{"compound": "tetragonal AlPt2MgLi4", "space_group": "P-4m2", "method": "r2SCAN", "interband part of Im ε(ω) at a photon energy of 3 eV": 6.0, "interband part of Im ε(ω) at a photon energy of 5 eV": 4.9}
{"compound": "orthorhombic SnMgSr", "space_group": "Pnma", "method": "r2SCAN", "calculated band-gap energy [eV]": 0.0}
{"compound": "SrCu3Zr4O12", "space_group": "Im-3", "method": "r2SCAN", "E_f [eV atom⁻¹]": -2.7}
{"compound": "tetragonal Ga2YSb", "space_group": "P4/mmm", "method": "r2SCAN", "interband part of Im ε(ω) at a photon energy of 3 eV": 14, "interband part of Im ε(ω) at a photon energy of 5 eV": 6.9}
{"compound": "Sc2IrAl8", "space_group": "P4/mmm", "method": "r2SCAN", "Sc 3d partial density of states at the Fermi level per eV per Sc atom": 0.50, "Ir 5d partial density of states at the Fermi level per eV per Ir atom": 0.28, "Al 3p partial density of states at the Fermi level per eV per Al atom": 0.20}
{"compound": "Ta3NbMn8", "space_group": "P3m1", "method": "r2SCAN", "mean Ta Bader volume [Å³]": 16.7, "mean Nb Bader volume [Å³]": 15.7, "mean Mn Bader volume [Å³]": 13.3}
{"compound": "Na2Mn2(C2O4)3·2H2O", "space_group": "P21/c", "method": "r²SCAN+U+rVV10", "mean atomic volume [Å^3/atom]": 11, "measured": "volume 11.80 Å³/atom (130 K, diffraction)"}
{"compound": "CaRh4Sn6", "space_group": "I-42m", "method": "r2SCAN", "Ca 3d partial density of states at the Fermi level per eV per Ca atom": 0.12, "Rh 4d partial density of states at the Fermi level per eV per Rh atom": 0.32, "Sn 5s partial density of states at the Fermi level per eV per Sn atom": 0.025, "Sn 5p partial density of states at the Fermi level per eV per Sn atom": 0.19}
{"compound": "triclinic C6H9IS3", "space_group": "P-1", "method": "r²SCAN+rVV10", "minimum C–H interatomic distance [Å]": 1.09, "distance between nearest carbon atoms [Å]": 1.38, "minimum C–S interatomic distance [Å]": 1.67, "minimum H–I interatomic distance [Å]": 2.87}
{"compound": "tetragonal Zn9Ni2Y", "space_group": "I41/amd", "method": "r2SCAN", "Y 4d electron count per atom (filled states)": 2.8, "EF-referenced center of mass of the occupied Y 4d partial DOS [eV]": -2.16, "Ni 3d electron count per atom (filled states)": 9.1, "EF-referenced center of mass of the occupied Ni 3d partial DOS [eV]": -1.67, "Zn 3d electron count per atom (filled states)": 10, "EF-referenced center of mass of the occupied Zn 3d partial DOS [eV]": -7.49}
{"compound": "tetragonal Co6Ca2P5", "space_group": "I4/mmm", "method": "r2SCAN", "E_f [eV atom⁻¹]": -0.7}
{"compound": "BaFeSn3", "space_group": "I4mm", "method": "r2SCAN", "modulus of the Fe atomic spin moment with SO coupling [Bohr magnetons]": 2.56}